Calculated properties

Task: estimate the GGA-PBEsol result for Pb₂AlTaO₆ (lead aluminum tantalum oxide) (P4/mmm).
Answer: volume 12.2 Å³/atom

Task: estimate the GGA-PBEsol result for zirconium titanate (P2/c) ((001) biaxial strain, ε = +2.4%).
Answer: lattice constant a 5.608 Å, lattice constant b 5.626 Å, lattice constant c 5.642 Å, density 4.335 g/cm³, mean distance to the nearest neighbour 1.981 Å and shortest distance from Zr to its first shell of neighbours 2.072 Å
In the lab, unstrained ZrTiO4 (orthorhombic, Pbcn) shows a density of 5.15 g/cm³ (theoretical density from unit cell).

Task: estimate the LAK result for ZrMoSi₄ (zirconium molybdenum silicide) (P2).
Answer: density of states within about 0.4 eV of the Fermi level 0.255 states/eV per atom

Task: estimate the GGA-PBE result for Ca₃Zn₆As₃BiP₂ (P31m).
Answer: lattice constant a 7.295 Å, lattice constant c 7.086 Å, density 5.126 g/cm³, mean distance to the nearest neighbour 2.601 Å, shortest distance from Zn to its first shell of neighbours 2.442 Å and longest distance from Zn to its first shell of neighbours 2.946 Å

Task: estimate the PBE+D3(BJ) result for zinc metasilicate (C2/m).
Answer: volume 10.3 Å³/atom
Measurements on ZnSiO3 (C2/c) find a volume of 11.05 Å³/atom (diffraction).

Q: What does TPSS give for the Ti-Mn-Sn compound Ti₂MnSn (Fm-3m) (remark: doubtful)?
A: The formation energy is -0.15 eV/atom.

Task: estimate the MACE-MPA-0 (machine-learned potential) result for CaSeO4 (P6222).
Answer: lowest optical phonon at the zone centre (negative if imaginary) 40.62 cm⁻¹

Task: estimate the GGA-PBE result for zinc-blende SiGe.
Answer: shear modulus (Hill average) 53.22 GPa, Young's modulus (Hill average) 127.0 GPa, elastic constant C11 123.0 GPa, elastic constant C12 41.99 GPa and elastic constant C44 63.89 GPa

Q: What does r2SCAN meta-GGA give for CaMnBiBr (calcium manganese bismuth bromide) (Pmm2) (remark: not the ground state; doubtful)?
A: The density of states within about 0.2 eV of the Fermi level is 0.051 states/eV per atom and the spin polarisation near the Fermi level is 52.36 %.

Q: What does r2SCAN meta-GGA give for PbTeO3 (P21/m)?
A: The lattice constant a is 4.400 Å, the lattice constant b is 5.650 Å, the lattice constant c is 7.133 Å, the density is 7.191 g/cm³, the mean distance to the nearest neighbour is 2.001 Å and the β of the conventional cell is 94.53 °.
As measured, PbTeO3 (cubic) has a density of 7.39 g/cm³ (directly measured density).

Q: What does revPBE+D3(BJ) give for AuBiAsF (P3m1) (remark: doubtful: the cell's symmetry or starting geometry may have kept it from a lower structure)?
A: The density of states within about 0.2 eV of the Fermi level is 0.534 states/eV per atom and the mean Fermi velocity is 5.267 10⁵ m/s.

Q: What does DFT-LDA give for TaC₂ (tantalum carbide) (P6/mmm)?
A: The volume is 8.6 Å³/atom.

Q: What does MACE-MPA-0 (machine-learned potential) give for AgGaOSe (R3m) (remark: without LO-TO splitting)?
A: The highest zone-center phonon is 325 cm-1.

Q: What does GGA-PBEsol give for PdNi₃Si₄ (palladium nickel silicide) (Pm) (+3% biaxial strain parallel to (001), zero out-of-plane strain)?
A: The mean distance to the nearest neighbour is 2.332 Å, the shortest distance from Ni to its first shell of neighbours is 2.273 Å and the longest distance from Ni to its first shell of neighbours is 2.816 Å.

Q: What does GGA-PBEsol give for Ba₂Fe₄S₃Se₃ (Amm2) (remark: doubtful)?
A: The lattice constant a is 5.228 Å, the lattice constant b is 8.771 Å, the lattice constant c is 10.63 Å, the density is 5.660 g/cm³, the mean distance to the nearest neighbour is 2.361 Å and the shortest distance from S to its first shell of neighbours is 2.147 Å.

Q: What does PET-OMAD-S (machine-learned potential) give for BaCaBi₂Sb₂ (barium calcium bismuth antimonide) (Cm)?
A: The bulk modulus is 31 GPa.

Task: estimate the GGA-PBE result for RbTiOSe (Pmm2).
Answer: formation energy -1.55 eV/atom

Q: What does SCAN give for Ba₂PbGeF₁₂ (C2/m) (-4.5% axial strain in the [010] direction)?
A: The computed band gap is 3.87 eV.

Q: What does GGA-PBEsol give for YbSiCO (P3m1) (on the lattice of EuSiCO) (remark: doubtful)?
A: The mean Fermi velocity is 2.231 10⁵ m/s.

Q: What does r2SCAN+D4 give for Mg₃Cu₂P₂S (P4/mmm)?
A: The density of states within about 0.2 eV of the Fermi level is 0.430 states/eV per atom.

Q: What does PBE+U give for SrMn3Ge4O12 (Im-3)?
A: The magnetic moment is 0.25 μB/atom.

Task: estimate the vdW-DF-cx result for a free-standing 2D crystal of GeBi₂Te₄ (biaxial in-plane strain ε = -1%).
Answer: energy relative to the unstrained cell 1.252 meV/atom and mean in-plane stress, positive in tension -0.984 N/m

Q: What does GW (G0W0@PBE) give for HfTiZr₂O₈ (hafnium titanium zirconium oxide) (P-42m)?
A: The computed band gap is 5.20 eV.

Task: estimate the GGA-PBE result for CuZnO₂ (copper zinc oxide) (P-4m2).
Answer: magnetic moment 0.22 μB/atom